First-principles data

| Formula | Symmetry | System | observed | Theory | Result |
|---|---|---|---|---|---|
| Fe1 Si1 W1 | Pnma | - | - | DFT (r2SCAN) | net magnetic moment μ 0.0 μ_B/atom |
| Co1 K1 O2 | I-42d | gap: HSE06, wavelength: 589, thickness: 500 | - | r²SCAN+U with independent particles and HSE06's gap, at long wavelengths | n(0) (IPA) 1.99; independent-particle birefringence Δn in the long-wavelength limit 0.086 |
| Ca3Ru6B5 | P-6m2 | - | - | DFT (r2SCAN) | cell volume per atom 14 Å³/atom |
| B1 Ba2 Na1 O4 | C2/c | - | - | DFT (r2SCAN) | cell volume per atom 16 Å³/atom |
| GdTi3Te6 | C2/m | - | - | r²SCAN+rVV10 | enthalpy of formation -1.0 eV/atom |
| Br1 Cs1 I4 La2 | I4/mcm | non-spin-polarized | - | r²SCAN+rVV10 | cell volume per atom 38 Å³/atom |
| Ag1 Ca1 Cu1 F6 | R-3 | - | - | DFT (r2SCAN) | cell volume per atom 15 Å³/atom |
| Br1 H2 O2 Sc1 | P21/m | - | - | DFT (r2SCAN) | enthalpy of formation -2.0 eV/atom |
| bunsenite (NiO) | - | - | ordered moment 2.2 μB (for Ni, 300 K, magnetic X-ray scattering) | DFT (r2SCAN) | highest magnetic moment on any atom 1.57 μ_B; J_s 0.00 T; min(E_non-FM) − E_FM -168 meV per magnetic atom |
| Sm5Tl3 | I4/mcm | - | - | DFT-PBE | cell volume per atom 30 Å³/atom |
| Cr1 Na3 O8 | P2 | - | - | DFT-PBE | calculated energy gap 0.0 eV |
| P1 Rb1 S3 | P212121 | - | - | HSEsol | net magnetic moment μ 0.0 μ_B/atom |
| Ba4NI4F | Pnnm | - | - | hybrid DFT (HSE06) | calculated smallest valence-to-conduction band separation at the same k-point 2.27 eV |
| NaCN phase III | - | - | - | DFT (r2SCAN) | cell volume per atom 16 Å³/atom |
| Eu2TiO4 | I4/mmm | - | - | DFT (r2SCAN) | calculated energy gap 0.0 eV |
| Bi2O2Se | P-3m1 | - | Bi2O2Se (I4/mmm): formation enthalpy -437.7 kJ/mol, or -0.9072 eV/atom (298 K, temperature dependence of measured decomposition pressure) | DFT (r2SCAN) | enthalpy of formation -1.0 eV/atom |